DFT-PBEsol predicts that tetragonal Pb2CoN2 in I4/mmm (remark: not the ground state) has a ρ of 9.999 g cm⁻³, an avg. NN distance rNN of 2.006 Å, a lattice parameter a of 3.799 Å, a unit cell dimension c of 11.54 Å and an average of the 2 shortest interatomic distances from the Co site of 1.764 Å.

B3PW91 gives cubic potassium fluoride in Fm-3m a calculated electronic band gap of 8.78 eV. When it is measured, the band gap is 10.7 eV (rocksalt).

MACE-MPA-0 (machine-learned potential) predicts that orthorhombic TiMo in Cmmm (+2% uniaxial strain along [001]) (remark: without LO-TO splitting) has a highest Γ-point phonon frequency of 222 cm⁻¹.

RPBE predicts that a sheet of HfSnSe2Te2 (-1.5% biaxial strain in its plane) has a D(E) averaged from about 0.2 eV below to about 0.2 eV above EF of 0.255 states/eV per atom.

rev-vdW-DF2 gives trigonal ordered Ta1.5Nb1.5C2 in P3m1 (on the lattice of Hf3Nb3C4) a calculated electronic band gap of 0.00 eV.

CHGNet 0.3.0+D3(BJ) (machine-learned potential) gives monoclinic ScAl3O6 in Cm a volume of 9.7 A^3/atom.

DFT-PBE predicts that rhombohedral TaNbFe4In2 in R-3m (remark: doubtful) has a D(E) averaged from about 0.2 eV below to about 0.2 eV above EF of 0.196 states/eV per atom.

PET-OMat-S (machine-learned potential) gives Sn6SiO8 in P63mc (+1% uniaxial strain along [0001]) a volume of 19.1 A^3/atom. As measured, unstrained Sn6SiO8 (P63mc) has a volume of 18.77 Å³/atom (diffraction).

HSEsol predicts that a sheet of TiSSe (on the lattice of SnSSe) (remark: doubtful) has an ionization energy of 6.17 eV.

PET-OMat-S (machine-learned potential) predicts that rhombohedral MgZnSn2O6 in R3 (+1% biaxial strain in the (0001) plane) has a volume of 12.0 A^3/atom.

GFN1-xTB (tight binding) predicts that orthorhombic B3P2As in Cmc2_1 has a conduction-band effective mass of 0.53 mₑ.

DFT-PBE gives cubic Ba2ZrTiO6 in Fm-3m (remark: doubtful: it includes the strain energy of another functional's geometry) a relative energy E_rel (reference: P4mm structure) of 3.77 meV atom⁻¹.

DFT-PBEsol predicts that rutile germanium dioxide (+1% biaxial strain in the (001) plane) has a lowest optical-branch frequency at the BZ center (negative for an imaginary mode) of 153.9 cm⁻¹, an average high-frequency dielectric constant of 4.443 and a long-wavelength index of refraction (isotropic average) of 2.108. Experiment gives unstrained GeO2 (P42/mnm) an electronic permittivity of 4.1 (in the basal plane). Experiment gives unstrained GeO2 (crystalline, 6-coordinated Ge, P42/mnm) a refractive index of 2.016 (at 589 nm, mean over crystal directions if anisotropic).

LAK gives Ruddlesden-Popper strontium orthotitanate in I4/mmm (-2% biaxial strain in the (110) plane) an E(ε) − E(0) of 11.29 meV atom⁻¹ and a mean in-plane stress σ∥ (positive = tensile) of -6.290 GPa.

revPBE predicts that cubic Ni7Au in Fm-3m has a D(E) averaged from about 0.2 eV below to about 0.2 eV above EF of 1.640 states/eV per atom, a spin polarization near EF of -80.62 % and a maximum atom-resolved spin moment of 0.706 μ_B.

HSE06@PBE predicts that monoclinic LaLuS3 in C2/m has a calculated lowest direct bandgap of 3.259 eV.

Stillinger-Weber (force field) predicts that trigonal ordered Cd0.5Hg0.5Se in P3m1 (-1.5% uniaxial strain along [1-100]) has a lowest optical-branch frequency at the BZ center (negative for an imaginary mode) of 58.49 cm⁻¹.

DFT-PBEsol gives cubic Mg4Ag3Au in Im-3m a volume of 17.5 A^3/atom.

DFT-PBE predicts that hexagonal Hf2Ni12P7 in P-6 has a lattice parameter a of 8.984 Å and a unit cell dimension c of 3.569 Å.

DFT-PBEsol gives monoclinic ZrW2MoN4 in P2/m (-1% biaxial strain in the (001) plane) a volume of 10.2 A^3/atom.

GFN1-xTB (tight binding) gives In2AlP3 in P3m1 a volume of 24.6 A^3/atom.

DFT-PBEsol predicts that tetragonal lutetium nickel borocarbide in I4/mmm (-1.5% biaxial strain in the (001) plane) has a strain component in the direction normal to (001) of 1.188 %.

PBE+D3(BJ) gives zinc-blende beryllium selenide (-2.4% uniaxial strain along [111]) (remark: without LO-TO splitting) a highest Γ-point phonon frequency of 542 cm⁻¹. When BeSe (F-43m) is measured, the highest zone-centre phonon is 501 cm⁻¹ (film, Raman scattering).

r²SCAN+rVV10 predicts that tetragonal RuPdZnPb in P4mm (+1.6% biaxial strain in the (001) plane) has a D(E) averaged from about 0.2 eV below to about 0.2 eV above EF of 0.415 states/eV per atom, a mean Fermi velocity ⟨vF⟩ of 4.963 10⁵ m/s, an E(ε) − E(0) of 5.653 meV atom⁻¹ and a mean in-plane stress σ∥ (positive = tensile) of 3.445 GPa.